[PET-OMat-S (machine-learned potential)] tetragonal Au2Ti (space group I4/mmm): volume = 17.1 Å³ per atom; vs experiment: volume = 16.74 Å³/atom (diffraction)
[HISS] Rb2TeO3 (space group P321), -0.75% biaxial strain in the (0001) plane: volume = 22.7 Å³ per atom; vs experiment: unstrained Rb2TeO3 (C2/m): volume = 22.73 Å³/atom (diffraction)
[WC] cubic TiZn6O8 (space group Fm-3m): volume = 10.3 Å³ per atom
[r2SCAN+SOC] monoclinic La2SrBaF10 (space group C2): volume = 15.8 Å³ per atom
[r2SCAN meta-GGA] monoclinic Ca4ClF7 (space group Pm): volume = 15.3 Å³ per atom
[DFT-LDA] tetragonal AlMoNb4 (space group P4/mmm): volume = 16.5 Å³ per atom
[vdW-DF2] tetragonal Pd2IrNb3 (space group P4/mmm): volume = 17.5 Å³ per atom
[GGA-PBEsol] rhombohedral Pt2Zr2GeSi (space group R3m): volume = 18.9 Å³ per atom
[r2SCAN+SOC] rhombohedral La2Ca3 (space group R-3m), at 8 GPa: volume = 31.3 Å³ per atom
[N12] orthorhombic GaY3O6 (space group Cmc2_1): volume = 12.9 Å³ per atom
[GGA-PBEsol] cubic BiRuNb (space group F-43m): volume = 20.2 Å³ per atom
[HSE06 hybrid DFT] cubic SrPb3O4 (space group Pm-3m): volume = 17.5 Å³ per atom
[MACE-MPA-0 (machine-learned potential)] tetragonal CuHf3Mg2 (space group P4/mmm): volume = 20.3 Å³ per atom
[GGA-PBEsol] monoclinic ScYSeS (space group Pm): volume = 20.2 Å³ per atom
[DFT-LDA] Ga5AlP4As2 (space group P3m1), +1% uniaxial strain along [11-20]: volume = 20.9 Å³ per atom
[DFT-LDA] fluorite-type PtSn2 (space group Fm-3m): volume = 21.9 Å³ per atom; vs experiment: volume = 22.19 Å³/atom (diffraction)